Simulation summary

- In4Se3S (space group Pm): PBEsol (remark: doubtful) mean electronic relative permittivity 13.36, long-wavelength refractive index (mean over directions) 3.655
- Sr₂HfZrO₆ (space group P4/mmm, no. 123): PBEsol mean electronic relative permittivity 4.535
- ScBN2 (space group Pmc21): PBEsol mean electronic relative permittivity 7.388, long-wavelength refractive index (mean over directions) 2.718
- KLiSnN₂ (space group P4̄m2, no. 115): PBEsol (remark: doubtful) mean electronic relative permittivity 6.140, long-wavelength refractive index (mean over directions) 2.478
- Be₄TeSe₃ (space group P4̄3m, no. 215): PBEsol mean electronic relative permittivity 6.556, long-wavelength refractive index (mean over directions) 2.560, birefringence (extraordinary less ordinary index) 0.000
- GaAlSe₃ (space group Cc, no. 9): PBEsol mean electronic relative permittivity 7.470, long-wavelength refractive index (mean over directions) 2.733
- Ge3SnSi2N8 (space group R-3m): PBE (remark: doubtful) mean electronic relative permittivity 6.649, long-wavelength refractive index (mean over directions) 2.579
- In₂Al₃B₃N₈ (space group Pm, no. 6): PBEsol mean electronic relative permittivity 5.924, long-wavelength refractive index (mean over directions) 2.434
- TiGeO₄ (space group Pnc2, no. 30): PBEsol mean electronic relative permittivity 5.956
- Cs₂TiF₆ (space group P3̄m1, no. 164): PBEsol mean electronic relative permittivity 2.483, long-wavelength refractive index (mean over directions) 1.576, birefringence (extraordinary less ordinary index) -0.033
- TiNiSi (space group F4̄3m, no. 216): PBEsol (remark: doubtful) mean electronic relative permittivity 21.68
- Li₄NaAg₃S₄ (space group P4̄3m, no. 215): PBE (remark: doubtful) mean electronic relative permittivity 5.935
- YInSc₂N₄ (space group Pmm2, no. 25): LDA (remark: doubtful) mean electronic relative permittivity 11.12, long-wavelength refractive index (mean over directions) 3.335
- SnGe₃O₈ (space group C2, no. 5): PBEsol mean electronic relative permittivity 3.186, long-wavelength refractive index (mean over directions) 1.785
- M'-LuTaO₄ (space group P2/c, no. 13): r2SCAN mean electronic relative permittivity 4.404, long-wavelength refractive index (mean over directions) 2.098; vs expt.: electronic permittivity 4.18 (M'-type fergusonite, P2/a, ceramic, 300 K, infrared reflectivity fit)
- Sc₂BiO₄Br (space group P4/mmm, no. 123): PBEsol mean electronic relative permittivity 4.610, long-wavelength refractive index (mean over directions) 2.147, birefringence (extraordinary less ordinary index) -0.084